crystal  space group  system  functional  result  experiment
langasite-type NbGa3Ba3Si2O14  -  -  r2SCAN with independent particles and HSE06's gap  high-frequency dielectric constant ε_∞ in the independent-particle approximation 3.26; Abbe number 42.3; polarization anisotropy of the absorption onset 0.17 eV; linear absorption coefficient at a wavelength of 589 nm 0.00 per μm  -
Na4SrP2  R-3m  -  r2SCAN+rVV10 with independent particles and r2SCAN+rVV10's gap  high-frequency dielectric constant ε_∞ in the independent-particle approximation 7.05; polarization anisotropy of the absorption onset 0.09 eV  -
NbRbS3  Cmc21, orthorhombic  gap: HSE06, wavelength: 780, thickness: 500  r2SCAN+rVV10 with independent particles and HSE06's gap  high-frequency dielectric constant ε_∞ in the independent-particle approximation 7.32  -
BiNa4H  Cmc21, orthorhombic  -  r2SCAN with independent particles and r2SCAN's gap  high-frequency dielectric constant ε_∞ in the independent-particle approximation 7.87; polarization anisotropy of the absorption onset 0.11 eV  -
MgK2H4  I4/mmm, tetragonal  gap: HSE06, wavelength: 589, thickness: 500  r2SCAN+rVV10 with independent particles and HSE06's gap  high-frequency dielectric constant ε_∞ in the independent-particle approximation 2.89  -
tetragonal ZrOS  P4/nmm  -  r2SCAN with independent particles and r2SCAN's gap  high-frequency dielectric constant ε_∞ in the independent-particle approximation 9.31; polarization anisotropy of the absorption onset 0.36 eV  -
NbSBr  R3m, rhombohedral  -  an independent-particle absorption spectrum (r2SCAN+D4, shifted to HSE06's gap)  high-frequency dielectric constant ε_∞ in the independent-particle approximation 10.75; polarization anisotropy of the absorption onset 0.16 eV; calculated absorption onset relative to the band gap 0.46 eV  -
ZnNaP  P4/nmm, tetragonal  -  r2SCAN+rVV10 with independent particles and HSE06's gap  high-frequency dielectric constant ε_∞ in the independent-particle approximation 7.82; polarization anisotropy of the absorption onset 0.50 eV; photovoltaic efficiency limit for an absorber thickness of 500 nm 11.3 %; linear absorption coefficient at a wavelength of 589 nm 0.01 per μm  -
LiNa2Sb  P63/mmc, hexagonal  -  r2SCAN with independent particles and r2SCAN's gap  high-frequency dielectric constant ε_∞ in the independent-particle approximation 7.23; polarization anisotropy of the absorption onset 0.58 eV  -
wurtz-stannite ZnCu2SiS4  -  -  r2SCAN with independent particles and HSE06's gap  high-frequency dielectric constant ε_∞ in the independent-particle approximation 6.21; polarization anisotropy of the absorption onset 0.24 eV; photovoltaic efficiency limit for an absorber thickness of 500 nm 5.8 %; linear absorption coefficient at a wavelength of 589 nm 0.00 per μm  -
ordered In0.5Ga0.5Se0.5S0.5  P-6m2, hexagonal  -  r2SCAN+rVV10 with independent particles and HSE06's gap  high-frequency dielectric constant ε_∞ in the independent-particle approximation 6.90; polarization anisotropy of the absorption onset 0.99 eV; photovoltaic efficiency limit for an absorber thickness of 500 nm 25.0 %; linear absorption coefficient at a wavelength of 589 nm 2.12 per μm  -
GaSi2As  R3m, rhombohedral  -  an independent-particle absorption spectrum (r2SCAN, shifted to HSE06's gap)  high-frequency dielectric constant ε_∞ in the independent-particle approximation 10.90; IPA birefringence Δn(0) in the static limit 0.115; zero-frequency IPA refractive index n(0) 3.30; polarization anisotropy of the absorption onset 0.74 eV; calculated absorption onset relative to the band gap 0.71 eV  -
ScRbS2  R-3m, rhombohedral  -  an independent-particle absorption spectrum (r2SCAN+rVV10, shifted to HSE06's gap)  high-frequency dielectric constant ε_∞ in the independent-particle approximation 5.08; IPA birefringence Δn(0) in the static limit 0.119; zero-frequency IPA refractive index n(0) 2.25; Abbe number 12.8; polarization anisotropy of the absorption onset 0.03 eV; calculated absorption onset relative to the band gap 0.92 eV  -
ScCuSrS3  Cmcm, orthorhombic  -  an independent-particle absorption spectrum (r2SCAN, shifted to HSE06's gap)  high-frequency dielectric constant ε_∞ in the independent-particle approximation 6.44; IPA birefringence Δn(0) in the static limit 0.139; zero-frequency IPA refractive index n(0) 2.54; polarization anisotropy of the absorption onset 0.68 eV; calculated absorption onset relative to the band gap 0.66 eV  -
SnBa3H2  Cmcm, orthorhombic  gap: G0W0, wavelength: 1064, thickness: 500  r2SCAN with independent particles and G0W0's gap  high-frequency dielectric constant ε_∞ in the independent-particle approximation 11.63  -
GeS  Cmc21, orthorhombic  -  r2SCAN+rVV10 with independent particles and HSE06's gap  high-frequency dielectric constant ε_∞ in the independent-particle approximation 18.86; polarization anisotropy of the absorption onset 0.08 eV; photovoltaic efficiency limit for an absorber thickness of 30 nm 20.5 %; linear absorption coefficient at a wavelength of 589 nm 40.27 per μm  GeS (Pnma): electronic permittivity 14.8 (along c)
Al12Ag2Sr7O24  R3m, rhombohedral  -  r2SCAN with independent particles and HSE06's gap  high-frequency dielectric constant ε_∞ in the independent-particle approximation 3.06; Abbe number 3.7; polarization anisotropy of the absorption onset 0.06 eV; photovoltaic efficiency limit for an absorber thickness of 500 nm 6.2 %; linear absorption coefficient at a wavelength of 589 nm 0.00 per μm  -
Sn2ClF3  P213  -  r2SCAN with independent particles and HSE06's gap  high-frequency dielectric constant ε_∞ in the independent-particle approximation 3.77; Abbe number 19.0; polarization anisotropy of the absorption onset 0.00 eV; photovoltaic efficiency limit for an absorber thickness of 500 nm 0.0 %; linear absorption coefficient at a wavelength of 589 nm 0.00 per μm  -
Hg3Rb6Ge4O12  P1, triclinic  -  r2SCAN with independent particles and HSE06's gap  high-frequency dielectric constant ε_∞ in the independent-particle approximation 3.47; Abbe number 15.4; polarization anisotropy of the absorption onset 0.42 eV; linear absorption coefficient at a wavelength of 589 nm 0.00 per μm  -
In2MgTe4  I-4, tetragonal  -  r2SCAN with independent particles and rev-vdW-DF2's gap  high-frequency dielectric constant ε_∞ in the independent-particle approximation 9.64; polarization anisotropy of the absorption onset 0.09 eV  -
MoS2  P-6m2, hexagonal  -  r2SCAN+D4 with independent particles and r2SCAN+D4's gap  high-frequency dielectric constant ε_∞ in the independent-particle approximation 11.45; polarization anisotropy of the absorption onset 0.81 eV  MoS2 (2H, P63/mmc): electronic permittivity 6.25 (single crystal, along c, 298 K, infrared reflectance)
K2S2O7  C2, monoclinic  -  an independent-particle absorption spectrum (r2SCAN, shifted to HSE06's gap)  high-frequency dielectric constant ε_∞ in the independent-particle approximation 2.26; Abbe number 80.1; polarization anisotropy of the absorption onset 0.33 eV; calculated absorption onset relative to the band gap 1.24 eV  -
K2RbSe3  Amm2, orthorhombic  -  an independent-particle absorption spectrum (r2SCAN+rVV10, shifted to HSE06's gap)  high-frequency dielectric constant ε_∞ in the independent-particle approximation 3.59; IPA birefringence Δn(0) in the static limit 0.367; zero-frequency IPA refractive index n(0) 1.90; calculated absorption onset relative to the band gap 2.22 eV  -
Sb2O3  Fd-3m  -  r2SCAN with independent particles and HSE06's gap  high-frequency dielectric constant ε_∞ in the independent-particle approximation 4.24; Abbe number 21.4; polarization anisotropy of the absorption onset 0.00 eV; linear absorption coefficient at a wavelength of 589 nm 0.00 per μm  -
MgLaSbO  P4/nmm, tetragonal  -  r2SCAN with independent particles and r2SCAN's gap  high-frequency dielectric constant ε_∞ in the independent-particle approximation 8.85; polarization anisotropy of the absorption onset 0.20 eV  -
HfBaN2  P4/nmm, tetragonal  -  r2SCAN with independent particles and HSE06's gap  high-frequency dielectric constant ε_∞ in the independent-particle approximation 6.19; polarization anisotropy of the absorption onset 0.49 eV; photovoltaic efficiency limit for an absorber thickness of 500 nm 15.3 %; linear absorption coefficient at a wavelength of 589 nm 0.00 per μm  -
TiMgCl6  R-3, rhombohedral  -  r2SCAN+rVV10 with independent particles and G0W0's gap  high-frequency dielectric constant ε_∞ in the independent-particle approximation 4.12; Abbe number 14.5; polarization anisotropy of the absorption onset 0.09 eV; photovoltaic efficiency limit for an absorber thickness of 500 nm 0.1 %; linear absorption coefficient at a wavelength of 230 nm 36.56 per μm  -
PtBrCl2  C2/m, monoclinic  -  r2SCAN+rVV10 with independent particles and HSE06's gap  high-frequency dielectric constant ε_∞ in the independent-particle approximation 7.19; polarization anisotropy of the absorption onset 0.27 eV; photovoltaic efficiency limit for an absorber thickness of 500 nm 18.0 %; linear absorption coefficient at a wavelength of 589 nm 18.23 per μm  -
In4Te3  Pnnm  -  r2SCAN+rVV10 with independent particles and HSE06's gap  high-frequency dielectric constant ε_∞ in the independent-particle approximation 16.33; polarization anisotropy of the absorption onset 0.55 eV; photovoltaic efficiency limit for an absorber thickness of 500 nm 12.6 %; linear absorption coefficient at a wavelength of 589 nm 33.86 per μm  -
Zn2Ca3As2H4  I4/mmm, tetragonal  -  r2SCAN with independent particles and r2SCAN's gap  high-frequency dielectric constant ε_∞ in the independent-particle approximation 8.01; polarization anisotropy of the absorption onset 0.38 eV  -
hexagonal K3Sb  -  -  r2SCAN+rVV10 with independent particles and r2SCAN+rVV10's gap  high-frequency dielectric constant ε_∞ in the independent-particle approximation 6.71; polarization anisotropy of the absorption onset 0.10 eV  -
ilmenite SnTiO3  -  -  an independent-particle absorption spectrum (r2SCAN, shifted to HSE06's gap)  high-frequency dielectric constant ε_∞ in the independent-particle approximation 4.99; IPA birefringence Δn(0) in the static limit 0.112; zero-frequency IPA refractive index n(0) 2.23; polarization anisotropy of the absorption onset 0.46 eV; calculated absorption onset relative to the band gap 0.50 eV  -